compound	space group	system	lab value	method	remark	result
TiIn2	I4/mmm	-	-	WC	-	computed band gap Eg 0.00 eV
BaHf2O6Sr	P4_2/mcm	-	-	HSE06@PBE	-	computed band gap Eg 5.54 eV
Sr2MgWO6	I4/m	at 10 GPa	Sr2MgWO6 (I4/m) at ambient pressure: optical gap 3.6 eV (at room temperature, from the onset of optical absorption)	HSE06@PBE	-	computed direct gap Eg,dir 4.884 eV
InGaAsP	Pmm2	-	-	LDA	-	wavenumber of the lowest-lying optical phonon at the Brillouin zone centre (negative if imaginary) 65.75 cm-1
Mg2SnGeO6	R3	-	-	vdW-DF-cx	-	conduction-band effective mass 0.31 m_e
Ni2GeSi	Pmm2	-1% uniaxial strain along [100]	-	PET-OMat-S (machine-learned potential)	-	atomic volume 12.4 Å3/atom
GeSe3Zn2	P3m1	-	-	LDA+SOC	-	directionally averaged hole effective mass (harmonic mean) 0.461 m_e
Cd5Mg3S7Se	P3m1	-	-	MACE-MPA-0 (machine-learned potential)	-	elastic stiffness constant C44 13.25 GPa
10H-CSi	P3m1	-1.2% uniaxial strain along [0001]	-	EDIP (force field)	-	strain energy 1.898 meV atom⁻¹; σ (uniaxial, tension positive) -4.899 GPa
Ge3SSe2	P-3m1	at 3 GPa	-	PBE	-	atomic volume 20.9 Å3/atom
diamond-cubic Ge	Fd-3m	-	volume 22.64 Å³/atom (298 K, diffraction)	LDA	-	atomic volume 21.9 Å3/atom
Si2TiZr	Pmm2	at 5 GPa	-	WC	-	computed band gap Eg 0.00 eV
Ag2CuSn	P3m1	at 8 GPa	-	LDA (VWN)	-	density of states N(E) averaged over approximately EF ± 0.4 eV 0.334 states/eV per atom
AlIn2Sb3	P3m1	-	-	HSE06	-	computed band gap Eg 0.46 eV
Ru3W	Pmmm	-	-	PBE	doubtful: it includes the strain energy of another functional's geometry	formation energy from the elements 0.08 eV atom⁻¹
Co2O7Re2	R-3m	-	-	PBE+U	-	formation energy from the elements -1.53 eV atom⁻¹
Hf3Ti5N8	Pmmm	-0.8% uniaxial strain along [100]	-	PET-OMAD-S (machine-learned potential)	-	atomic volume 10.1 Å3/atom
Cu2FCl	P4/mmm	-	-	LDA	doubtful	density of states N(E) averaged over approximately EF ± 0.2 eV 0.043 states/eV per atom
Ga2AlN3	Cc	-	-	MACE-MPA-0 (machine-learned potential)	-	relative energy vs. Imm2 ordering -0.203 meV atom⁻¹
MoSi8W3	C2/m	+3% biaxial strain in the (010) plane	-	LDA	-	density of states N(E) averaged over approximately EF ± 0.4 eV 0.168 states/eV per atom
Tl9Sb2AsS9	P3m1	+1% biaxial strain in the (11-20) plane	-	revPBE	-	conduction-band effective mass 0.61 m_e
AsBiF2N2	C2/c	-	-	PBE+D3(BJ)	-	min. As–1NN distance 1.731 Å; longest As–X distance (X = first-shell neighbor) 1.801 Å
anatase HfO2	I41/amd	-	HfO2 (monoclinic, P21/c): band gap 5.7 eV	vdW-DF-C09	-	computed band gap Eg 4.32 eV
NiAs-type TeZr	-	-	volume 22.49 Å³/atom (diffraction)	revTPSS	-	atomic volume 23.4 Å3/atom